Calculated properties

TaNbN₂ (#187), uniaxial strain ∥ [0001]: +2%, transverse dimensions constant by optB88-vdW → calculated band gap 0.0 eV
NaInClBr (#38) by rev-vdW-DF2 → energy of formation -1.3 eV/atom
InAlN₂ (#122), biaxial ε∥ = +3.6%, (001) plane by GW (G0W0@PBE) → calculated smallest direct gap 2.050 eV; vs experiment: Al0.5In0.5N (alloy, wurtzite, P63mc): optical gap = 2.56 eV (film, sputtered on sapphire, degenerate n-type 10^20-10^21 cm-3, Burstein-Moss shifted)
CdZnTe₂ (#115) by LDA → volume 30 Å³/atom
HfTi₃N₄ (#123) by SevenNet-l3i5 (machine-learned potential) → volume 10 Å³/atom
GaNi₃ (#221) by AM05 → volume 11 Å³/atom
SmAuSi (#129) by MACE-MPA-0 (machine-learned potential) → elastic constant C44 43.80 GPa
Fe₂ScIn₃S₈ (#166), biaxial ε∥ = +1.5%, (0001) plane by PBE → calculated band gap 0.0 eV
InGaTe₂, freestanding sheet by HSE06@PBE → calculated band gap 2.0 eV
δ′-NbN, external pressure of 15 GPa by PBE → lattice constant a 2.940 Å, lattice constant c 5.484 Å, density 8.649 g/cm³, mean distance to the nearest neighbour 2.182 Å, shortest distance from N to its first shell of neighbours 2.182 Å, longest distance from N to its first shell of neighbours 2.182 Å; vs experiment: NbN (NaCl type, Fm-3m) at ambient pressure: density = 8.4 g/cm³; NbN (δ', P63/mmc) at ambient pressure: a = 2.97, c = 5.55 Å
1T-TiS₂ by LDA → volume 17 Å³/atom; vs experiment: volume = 18.96 Å³/atom (diffraction)
Cd₄S₂SeTe (#25) by rev-vdW-DF2 → density of states within about 0.2 eV of the Fermi level 0.162 states/eV per atom